Calculated properties

When orthorhombic CoGa₂O₄ in Imma, no. 74 is calculated with BLYP, the volume is 11 Å³ per atom. We ran r2SCAN on orthorhombic BaY₂ZnO₅ in Pnma, no. 62 (on the r2SCAN+D4 structure) and found that its high-frequency relative permittivity is 4.20. We ran PBE0 on tetragonal BaMn₂P₂ in I4/mmm, no. 139 and found that its spin contribution to the Mn magnetic moment is 4.10 μB. Experiment gives it an ordered moment of 4.2 μB (for Mn, give or take 0.1, at a low temperature). When PrPt in Pnma is calculated with RPBE, the unit-cell parameter a is 7.516 angstrom, the cell parameter along the b axis is 4.674 angstrom and the length of lattice vector c is 5.837 angstrom. We ran rVV10 on rhombohedral Be₂SiO₄ in R3̄, no. 148 and found that its E_f is -2.9 eV atom⁻¹. As measured, Be2SiO4 (R-3) has a formation enthalpy of -2149.3 kJ/mol (phenacite, 298 K). We ran PBE on LuNiSi3 in Cmmm and found that its unit-cell parameter a is 3.900 angstrom, its cell parameter along the b axis is 20.892 angstrom and its length of lattice vector c is 3.901 angstrom. We ran HSE06+D3 on MgO and found that its elastic tensor component C33 is 352 GPa, its elastic tensor component C44 is 162 GPa and its elastic tensor component C66 is 162 GPa. Experimentally, it has a C44 of 148 GPa (single crystal, 293 K, ultrasonic). We ran MS2 on filled skutterudite LaRu₄P₁₂ and found that its volume is 15 Å³ per atom. We ran optB86b-vdW on hexagonal CrH in P6₃/mmc, no. 194 and found that its orientation-averaged shear modulus G is 162 GPa, its polycrystalline elastic modulus E is 402 GPa, its ν (polycrystalline) is 0.240, its elastic tensor component C11 is 445 GPa, its elastic tensor component C12 is 174 GPa and its elastic tensor component C13 is 150 GPa. We ran PBE0 on cubic FeAl in Pm3̄m, no. 221 and found that its volume is 13 Å³ per atom. As measured, it has a volume of 12.32 Å³/atom (diffraction). We ran LAK on monoclinic RbPb₂Cl₅ in P2₁/c, no. 14 and found that its volume is 29 Å³ per atom. When orthorhombic ZrSnS₃ in Pnma, no. 62 is calculated with rev-vdW-DF2, the volume is 24 Å³ per atom. In the lab, it shows a volume of 23.63 Å³/atom (295 K, diffraction). We ran HSE06+D3 on K2ReH9 in P-62m and found that its volume is 11 Å³ per atom. Experimentally, it has a volume of 12.23 Å³/atom (diffraction). When cubic double perovskite Ba₂MgWO₆ is calculated with optB86b-vdW, the calculated smallest direct gap is 2.95 eV. We ran AM05 on orthorhombic Cs₂HgSe₂ in Pbam, no. 55 and found that its volume is 42 Å³ per atom. When it is measured, the volume is 39.83 Å³/atom (100 K, diffraction). When alpha-Zn₃P₂ is calculated with r2SCAN+rVV10, the unit-cell parameter a is 7.998 angstrom and the length of lattice vector c is 11.288 angstrom. In the lab, it shows a = 8.1, c = 11.45 Å (tetragonal).